Task: estimate the N12 result for a Zr atom occupying a vanadium lattice site (Zr_V) in Rb₂VMnF₆ (#225) (1 out of 4).
Answer: substitution energy 0.11 eV

Task: estimate the LDA result for a (001)-oriented surface of Pb₂O₃ (#14) (10.8-Å-thick slab).
Answer: calculated band gap 0.89 eV

Task: estimate the r2SCAN result for Co₃NiCu₂ (#6).
Answer: net moment 1.05 μB/atom

Task: estimate the r2SCAN result for a Cu atom occupying a Co lattice site (Cu_Co) in Nb₂Cr₃Co (#166) (1 out of 4) (remark: doubtful: a missing or small moment may come from starting with too little spin, or none).
Answer: substitution energy 0.18 eV

Task: estimate the PBEsol result for AlVO4 (C2/m).
Answer: lowest optical phonon at the zone centre (negative if imaginary) 128.6 cm⁻¹, mean electronic relative permittivity 5.219 and long-wavelength refractive index (mean over directions) 2.285

Task: estimate the HISS result for a (112̄0)-oriented surface of SrLaZn₂Si₂ (#164) (6.3-Å-thick slab).
Answer: calculated band gap 0.00 eV

Q: What does PBEsol give for a Bi atom occupying a Se lattice site (Bi_Se) in a sheet of Sn₂S₃Se (1 out of 6)?
A: The substitution energy is 2.00 eV.

Task: estimate the PBEsol result for a (111)-oriented surface of Ti₆In₂O (#225) (19.1-Å-thick slab).
Answer: surface energy 2.11 J/m2

Task: estimate the PBEsol result for a K atom occupying a Zr lattice site (K_Zr) in scheelite-type ZrSiO₄ (1 out of 4).
Answer: substitution energy 12.57 eV

Q: What does GAM give for ScPO₄ (#63)?
A: The energy of formation is -2.63 eV/atom.

Task: estimate the PBEsol result for CaCu₃O₄ (#65) (remark: doubtful).
Answer: bulk modulus 107 GPa

Q: What does HSE12 give for a (010)-oriented surface of SrZnO₂ (#62) (8.3-Å-thick slab)?
A: The calculated smallest direct gap is 3.396 eV.
In the lab, SrZnO2 (Pnma) shows a band gap of 3.95 eV (nanostructure, optical absorption edge).

Task: estimate the HSE06 result for a (010)-oriented surface of SrAgVTe₃ (#11) (4.2-Å-thick slab) (remark: doubtful).
Answer: electron affinity 4.32 eV

Task: estimate the DSH result for alpha-AgAlO₂.
Answer: calculated widest gap near the Fermi level 3.276 eV and calculated gap between filled and empty levels 3.276 eV
Experimentally, it has an optical gap of 3.6 eV (powder, diffuse reflectance).

Q: What does PBEsol give for a (010)-oriented surface of BaScAuSe₃ (#11) (8.1-Å-thick slab)?
A: The ionization energy is 4.93 eV.

Q: What does r2SCAN give for Cd substituting for Mg in Mg2YPd5 (I4/mmm) (1 in 8)?
A: The substitution energy is 0.56 eV.

Q: What does N12-SX give for a (112̄0)-oriented surface of BaBi₂O₆ (#162) (8.4-Å-thick slab)?
A: The ionization energy is 8.01 eV.

Q: What does PET-OMat-S (machine-learned potential) give for Co8Fe4SiGe3 (Pm-3m)?
A: The shear modulus (Hill average) is 66.06 GPa, the Young's modulus (Hill average) is 174.9 GPa, the elastic constant C11 is 210.2 GPa, the elastic constant C12 is 142.7 GPa, the elastic constant C44 is 103.3 GPa and the highest zone-centre vibration of the computed cell is 299.0 cm⁻¹.

Q: What does HSE06 give for a (001)-oriented surface of K₄InBr₅ (#87) (6.5-Å-thick slab)?
A: The mean distance to the nearest neighbour is 3.220 Å, the distance between the film's outermost nuclei is 3.462 Å and the shortest distance between two atoms is 3.069 Å.

Q: What does TASK give for a (001)-oriented surface of Li₃Ba₂NbN₄ (#15) (19.1-Å-thick slab) (remark: doubtful)?
A: The calculated band gap is 2.45 eV.

Q: What does N12 give for YPt₂Ge₂ (#129) (remark: doubtful: it includes the strain energy of another functional's geometry)?
A: The energy of formation is -0.89 eV/atom.

Task: estimate the HSE03 result for Sc₄Ru₃Co (#139).
Answer: density of states within about 0.2 eV of the Fermi level 0.513 states/eV per atom

Q: What does PBEsol give for a (001)-oriented surface of YbPdZn (#62) (3.9-Å-thick slab)?
A: The calculated band gap is 0.00 eV.

Q: What does r2SCAN+D3(BJ) give for a neutral Se monovacancy (V_Se) (site 2 of 2) in WMo₃S₄Se₂Te₂ (#156) (periodic cell with 36 atoms)?
A: The mean outward shift of the defect site's first shell of neighbours is -0.023 Å and the largest shift of a host atom is 0.054 Å.